First-principles data

PBEsol gives orthorhombic Ti3TaN2 (Imm2, orthorhombic) a volume of 12.6 Å³ per atom.
r²SCAN predicts that orthorhombic Ge (Cmcm, orthorhombic) has a theoretical smallest direct gap of 0.485 eV.
PBEsol gives tetragonal Cr2Pt3 (I4/mmm, tetragonal) a density of states within about 0.2 eV of the Fermi level of 0.995 states/eV per atom, a spin polarisation near the Fermi level of 6.12 % and a largest spin moment on one atom of 0.317 μB.
PET-OMat-S+D3(BJ) (machine-learned potential) gives Ga2MoWO8F2 (P-4m2) (+0.8% uniaxial strain along [100]) a volume of 13.5 Å³ per atom.
r²SCAN predicts that tetragonal MgTiGa2 (P4/mmm, tetragonal) (ε_[001] = -0.8%, uniaxial) has a lattice constant a of 4.085 Å, a lattice constant c of 3.863 Å, a density of 5.451 g/cm³, a mean distance to the nearest neighbour of 2.811 Å, a shortest distance from Ti to its first shell of neighbours of 2.811 Å and a longest distance from Ti to its first shell of neighbours of 2.889 Å.
PBEsol predicts that hexagonal LiICl2 (P6_3/mmc, hexagonal) (remark: without LO-TO splitting) has a highest zone-center phonon of 298 cm⁻¹.
HSE03 gives cubic HfTa3CN3 (Pm-3m, cubic) a Poisson's ratio (Hill average) of 0.286, a longitudinal speed of sound in a polycrystal of 6.174 km/s, a transverse speed of sound in a polycrystal of 3.379 km/s and an elastic Debye temperature of 506.1 K.
r²SCAN gives trigonal Na2SrO2 (P-3m1, trigonal) a volume of 15.0 Å³ per atom.
r²SCAN gives BaIn2Te4 (P4/nbm) a hole mass (harmonic mean over directions) of 0.711 m_e.
HSE06 predicts that InGa2P2As (I-4m2) (+2.4% biaxial strain in the (001) plane) has a theoretical band gap of 1.33 eV.
PET-OMat-S (machine-learned potential) gives tetragonal Cu4TiSe4 (I-42m, tetragonal) an elastic constant C44 of 24.22 GPa, a Poisson's ratio (Hill average) of 0.326, a longitudinal speed of sound in a polycrystal of 3.995 km/s, a transverse speed of sound in a polycrystal of 2.032 km/s and an elastic Debye temperature of 248.9 K.
PBEsol predicts that tetragonal CaAgPO4 (I-4, tetragonal) has a volume of 16.3 Å³ per atom.
HSE06 gives Ga6NP4As (R3) a theoretical band gap of 1.12 eV.
r2SCAN+SOC predicts that monoclinic BaTaNbO6 (Cm, monoclinic) (ε_[001] = +1.5%, uniaxial) has a volume of 15.8 Å³ per atom.
HISS gives rhombohedral Ga4Al3Sb4As3 (R3m, rhombohedral) a theoretical smallest direct gap of 0.620 eV.
In the lab, In0.5Al0.5P (zincblende random alloy, F-43m) shows a smallest direct gap of 2.6 eV (film, low-temperature optical absorption). HSE06 gives CuPt-type In0.5Al0.5P (ε_biax = -1% in the (0001) plane) a theoretical smallest direct gap of 2.485 eV, an energy relative to the unstrained cell of 2.622 meV/atom and a mean in-plane stress, positive in tension of -1.751 GPa.
SCAN gives tetragonal MgTl2SiSe4 (I-42m, tetragonal) (ε_biax = +1% in the (001) plane) an energy relative to the unstrained cell of 0.871 meV/atom and a mean in-plane stress, positive in tension of 0.564 GPa.
PBEsol predicts that rhombohedral ordered In0.6Al0.4P0.6As0.4 (R3m, rhombohedral) (pressurized to 6 GPa) (remark: without LO-TO splitting) has a highest zone-center phonon of 468 cm⁻¹.
r²SCAN predicts that monoclinic ordered Sc0.25In0.25Al0.5N (P2/m, monoclinic) (remark: doubtful) has a hole mass (harmonic mean over directions) of 0.577 m_e.
HSE06 predicts that monoclinic BaTiV2O8 (C2/m, monoclinic) has a formation energy of -2.87 eV per atom.
PBEsol gives Pd2Si3 (P63/mmc) (+2.4% uniaxial strain along [0001]) a density of states within about 0.2 eV of the Fermi level of 0.292 states/eV per atom, an energy relative to the unstrained cell of 5.558 meV/atom and a uniaxial stress, positive in tension of 4.255 GPa.
PBEsol predicts that rhombohedral CaCdBr2 (R-3m, rhombohedral) (remark: doubtful: two programs disagree under PBEsol) has a Poisson's ratio (Hill average) of 0.271, a transverse speed of sound in a polycrystal of 1.057 km/s and an elastic Debye temperature of 106.7 K.
LDA predicts that Hf2S4BrCl3 (P1) has a hole mass (harmonic mean over directions) of 2.113 m_e.
r²SCAN predicts that orthorhombic ordered Sn0.25Si0.25Ge0.5 (Pmm2, orthorhombic) (ε_[100] = -0.8%, uniaxial) has a longest distance from Si to its first shell of neighbours of 2.576 Å and a mean transverse strain of 0.149 %.
WC gives Pt6InGe (I-42m) a density of states within about 0.2 eV of the Fermi level of 0.511 states/eV per atom.
PET-OMat-S (machine-learned potential) predicts that NbCr2Si (Ama2) has a bulk modulus of 206 GPa.
SCAN predicts that orthorhombic Pb2SnS3 (Immm, orthorhombic) (ε_biax = +1.5% in the (010) plane) has a volume of 26.4 Å³ per atom.
r²SCAN gives hexagonal Ba2Mg2As2O (P6_3/mmc, hexagonal) (in the Ba2Mg2Sb2O lattice) a mean distance to the nearest neighbour of 2.585 Å and a mean distance from the As site to its 3 nearest neighbours of 2.872 Å.
Experimentally, unstrained ZnV2O6 (C2) has a density of 4350 kg/m³. r²SCAN predicts that ZnV2O6 (Amm2) (+1% biaxial strain in the (001) plane) has a lattice constant a of 5.195 Å, a lattice constant b of 5.433 Å, a lattice constant c of 9.547 Å, a density of 3.244 g/cm³, a mean distance to the nearest neighbour of 1.747 Å and a shortest distance from V to its first shell of neighbours of 1.569 Å.
r²SCAN gives monoclinic La4PAsBiSb (P2/m, monoclinic) a mean distance from the La site to its 6 nearest neighbours of 3.187 Å.
revTPSS predicts that tetragonal InGa2Sb3 (I-4m2, tetragonal) (pressurized to 1 GPa) has a volume of 30.2 Å³ per atom.
PBEsol gives tetragonal Ca8Zn3Ag (P422, tetragonal) a density of states within about 0.4 eV of the Fermi level of 0.869 states/eV per atom.